Computed values

- Fe2Co2Al (R-3m), (0001) surface, 12.4 Å film: LDA magnetic moment per atom 1.5 μB per atom
- CdIn4Sb4Se (Cm), neutral Sb vacancy (site 1 of 4), 30-atom cell: PBEsol mean radial displacement of the defect's first coordination shell (positive outward) -0.512 Å, maximum displacement of a host atom from its unrelaxed position 0.566 Å
- Sn2InAg (P4/mmm), Pb(Ag) defect, 1 in 9: HSE06 substitutional energy 0.3 eV
- InY3Mg2 (P4/mmm), (110) facet, 8.0 Å film: AM05 density of states within about 0.2 eV of the Fermi energy 1.117 states/eV per atom
- WMo (Cmme), (010) surface, 8.9 Å film: PBEsol surface energy γ 3.3 J m⁻²
- Pb6S5Te (P2/m), (110) facet, 3.7 Å film: HSE06 calculated smallest direct gap 1.201 eV
- tetragonal SiS2: r2SCAN unit cell dimension a 5.546 Å, c-axis lattice parameter 8.691 Å; vs observed: a = 5.42, c = 8.718 Å (diffraction)
- Fe5Gd (P6/mmm), V(Fe) (q = 0) defect (6-fold site), 36-atom cell: PBEsol+DMFT maximum long-time d-shell magnetic moment in the paramagnetic phase 1.521 μB, largest instantaneous d-shell magnetic moment 2.234 μB
- Mg7In (Fm-3m), neutral In vacancy, 64-atom cell, Mg-rich: PBEsol (remark: doubtful) formation energy 0.9 eV
- MgGeP2 (I-42d), Ag(Mg) defect, 1 in 10: MACE-MPA-0 (machine-learned potential) substitutional energy 1.3 eV
- Fe5Al (P4/mmm), In substituting for Al, 1 in 4: TASK density of states within about 0.4 eV of the Fermi energy 0.639 states/eV per atom, spin polarization around the Fermi energy -57.99 %, total magnetization of the cell 52.17 μB, maximum local spin moment 2.775 μB
- Ir3Co3Cr2 (Fmmm): MACE-MPA-0 (machine-learned potential) (remark: doubtful: the cell and its end members may not have kept one structure) enthalpy of mixing ΔH_mix from the Pm-3m end members CrIr3 and CrCo3 11.66 meV atom⁻¹
- PbSnCd2P3Sb (P1): r2SCAN Pb–neighbour distance averaged over the 4 closest atoms 2.701 Å
- SnGdO (P4/nmm), N(O) defect, 1 in 8: HISS density of states within about 0.4 eV of the Fermi energy 0.209 states/eV per atom, spin polarization around the Fermi energy 4.51 %, total magnetization of the cell 55.89 μB, maximum local spin moment 6.926 μB
- Cu5Zr (P6/mmm), Ta(Zr) defect, 1 in 6: OFR2 density of states within about 0.4 eV of the Fermi energy 0.700 states/eV per atom
- Sc4MoAl3 (I4/mmm), Ti substituting for Sc, 25% Ti: r2SCAN unit cell dimension a 4.670 Å, c-axis lattice parameter 13.36 Å, ⟨d⟩ from the doped site to its 14 NNs 3.025 Å, relative change in volume per atom -4.578 %
- V2Ir9Ni (P4/mmm), neutral Ni vacancy, 48-atom cell, from the pure elements: PBEsol formation energy 2.0 eV
- Pb2SeTe (Pmn21), (100) facet, 6.8 Å film: HISS ionization potential 5.0 eV
- In3Au2PtY3 (P31m), H(i) (q = 0) defect, 27-atom cell: PBEsol density of states within about 0.4 eV of the Fermi energy 0.457 states/eV per atom
- Al4CO4 (Cmc21), H substituting for O (site 2 of 3), 1 in 16: PBEsol (remark: doubtful) total magnetization of the cell 0.256 μB, maximum local spin moment 0.008 μB
- ZnRu4Hf5 (P4/mmm): HSEsol density of states within about 0.2 eV of the Fermi energy 0.123 states/eV per atom
- Al2B4PAs5 (Cm), neutral Al vacancy (next to 2 As and 2 P), 36-atom cell, from the pure elements: HSE06 (remark: doubtful: it includes the strain energy of another functional's geometry) formation energy 1.8 eV
- CeKSe4 (P4/nbm), (100) facet, 6.3 Å film: PBEsol+SOC maximum local spin moment 0.747 μB, magnitude of the largest atomic orbital magnetic moment 0.563 μB
- Cu2Co (P2/m), (001) facet, 12.3 Å film: r2SCAN magnetic moment per atom 0.6 μB per atom